Computed values

Task: estimate the r²SCAN+rVV10 result for F substituting for B in Co2B (I4/mcm) (1 in 8).
Answer: substitution energy 1.95 eV

Q: What does MS-B86bl give for the (001) surface of Sr4IrPd (C2/c) (12.8 Å film)?
A: The calculated band gap is 0.00 eV.

Task: estimate the PBEsol result for the (100) surface of HfPt7 (I4/mmm) (3.9 Å film).
Answer: density of states within about 0.2 eV of the Fermi level 1.277 states/eV per atom

Task: estimate the PBEsol result for the (10-11) surface of AlB2-type MgB2 (P6/mmm) (12.7 Å film).
Answer: work function 3.62 eV

Q: What does PBEsol give for a (101)-oriented Cr$_2$CoB$_2$ surface (P4/mbm, No. 127) (slab thickness = 9.1 Å) (remark: doubtful)?
A: The net moment is 0.02 μB/atom.

Q: What does PBEsol give for Pb$_{Sc}$ (next to 5 Bi and 1 Sb) in Sc$_4$SbBi$_3$ (P2/c, No. 13) (4.17% Pb doping)?
A: The density of states within about 0.4 eV of the Fermi level is 0.236 states/eV per atom.

Task: estimate the HSE06 result for a (100)-oriented Tl$_2$ZnF$_4$ surface (I4/mmm, No. 139) (slab thickness = 8.2 Å).
Answer: mean distance to the nearest neighbour 2.193 Å, distance between the film's outermost nuclei 7.156 Å and shortest distance between two atoms 1.921 Å

Q: What does DD-r²SCANH give for neutral V$_{O}$ (site 3 of 4) in Na$_4$CoO$_4$ (P-1, No. 2) (36-site supercell) (remark: not the ground state)?
A: The calculated widest gap near the Fermi level is 1.807 eV, the calculated gap between filled and empty levels is 0.000 eV, the net spin moment of the cell is 18 μB and the largest spin moment on one atom is 3.285 μB.

Task: estimate the HSE06 result for Rh2NiSn (Fm-3m).
Answer: density of states within about 0.2 eV of the Fermi level 0.846 states/eV per atom, spin polarisation near the Fermi level -85.18 % and largest spin moment on one atom 1.135 μB

Q: What does LDA give for a (100)-oriented CdHgSSe surface (Pmn2$_1$, No. 31) (slab thickness = 4.2 Å)?
A: The electron affinity is 4.27 eV.

Task: estimate the MS0 result for Sc$_5$Fe$_2$Cu (Fmmm, No. 69).
Answer: density of states within about 0.4 eV of the Fermi level 1.096 states/eV per atom

Task: estimate the LDA result for neutral V$_{K}$ (next to 4 K and 6 Tl) in KTl (Cmce, No. 64) (24-site supercell) (remark: doubtful: the moment doesn't fit the electron count, so bands are partly filled on this k-mesh).
Answer: net spin moment of the cell 0.579 μB and largest spin moment on one atom 0.072 μB

Q: What does HSE06 give for VRu$_3$Si$_2$ (P4/mmm, No. 123)?
A: The calculated band gap is 0.00 eV.

Q: What does HSE06 give for S$_{O}$ (next to 1 Hf and 2 V) in V$_4$HfTiO$_{10}$ (Amm2, No. 38) (site fraction 1/30)?
A: The lattice constant a is 10.13 Å, the lattice constant b is 3.741 Å, the lattice constant c is 10.11 Å, the mean distance from the doped site to its 3 nearest neighbours is 2.346 Å and the change in volume per atom is 1.574 %.

Task: estimate the optB86b-vdW result for a (110)-oriented V$_4$Mo$_5$ surface (I4/mmm, No. 139) (slab thickness = 12.9 Å).
Answer: calculated band gap 0.00 eV

Q: What does rVV10 give for a sheet of gamma-PdCl2 (P21/c) (1 layer)?
A: The mean distance to the nearest neighbour is 2.353 Å, the height between the outermost atoms is 2.771 Å, the lattice constant a is 3.906 Å and the lattice constant b is 6.525 Å.

Q: What does WC give for Ag$_{Mg}$ in B4 MgSe (site fraction 1/24)?
A: The net spin moment of the cell is 1 μB and the largest spin moment on one atom is 0.304 μB.

Q: What does HSE06 give for O$_{S}$ in Cs$_3$KS$_2$ (P-4m2, No. 115) (site fraction 1/8)?
A: The lattice constant c is 7.962 Å, the mean distance from the doped site to its 8 nearest neighbours is 3.387 Å and the change in volume per atom is -2.288 %.

Q: What does HSE12s+SOC give for the (010) surface of La3ScO6 (Amm2) (14.0 Å film) (remark: doubtful: the cell's symmetry or starting geometry may have kept it from a lower structure)?
A: The ionization energy is 5.50 eV.

Task: estimate the r2SCAN result for a (010) film of Zr3Pt3ZnAl2 (about 12 Å thick ({10-10} on the underlying hexagonal axes), with Pd for the outermost Pt).
Answer: density of states within about 0.2 eV of the Fermi level 0.681 states/eV per atom

Task: estimate the r2SCAN result for a (010)-oriented Sr$_3$Ga$_4$ surface (Immm, No. 71) (slab thickness = 9.4 Å).
Answer: density of states within about 0.2 eV of the Fermi level 0.703 states/eV per atom

Task: estimate the r2SCAN result for In$_{Ti}$ in L12 TiAl$_3$ (site fraction 1/8).
Answer: density of states within about 0.4 eV of the Fermi level 0.506 states/eV per atom

Task: estimate the optPBE-vdW result for HgSnBi2 (Fm-3m).
Answer: density of states within about 0.4 eV of the Fermi level 0.637 states/eV per atom

Task: estimate the BEEF-vdW result for NbSe$_2$Cl$_2$ (P-1, No. 2).
Answer: mean electron mass 1.29 m_e

Q: What does PBEsol give for BaPbMgF6 (Cmcm)?
A: The hole mass (harmonic mean over directions) is 1.974 m_e.

Task: estimate the PBEsol result for neutral Ni$_{Ti}$ in Sc$_2$TiNi$_9$ (P4/mmm, No. 123) (48-site supercell).
Answer: density of states within about 0.4 eV of the Fermi level 0.972 states/eV per atom, spin polarisation near the Fermi level -20.51 %, net spin moment of the cell 5.495 μB and largest spin moment on one atom 0.763 μB

Q: What does r2SCAN give for neutral O$_{i}$ in Zr$_2$Ta$_3$WC$_6$ (P-3m1, No. 164) (36-site supercell)?
A: The density of states within about 0.4 eV of the Fermi level is 0.293 states/eV per atom.

Task: estimate the r²SCAN+SOC result for a (110)-oriented SrMgLaIn surface (P4mm, No. 99) (slab thickness = 5.6 Å).
Answer: work function 2.84 eV

Q: What does HISS give for a (010)-oriented K$_2$SrCd$_2$O$_4$ surface (C2/m, No. 12) (slab thickness = 3.7 Å)?
A: The calculated band gap is 3.18 eV.

Q: What does HSE12 give for a (100)-oriented Ag$_3$PSe$_4$ surface (Pmn2$_1$, No. 31) (slab thickness = 7.8 Å)?
A: The ionization energy is 6.25 eV.

Task: estimate the r2SCAN result for the (010) surface of CaMnF6 (C2/m) (5.7 Å film).
Answer: net moment 0.38 μB/atom

Q: What does HISS give for a sheet of WSSe (Pm) (1 layer)?
A: The calculated band gap is 2.21 eV.
In experiments on WSSe (P3m1), the optical gap is 1.84 eV (film, 1 layer, photoluminescence band centre).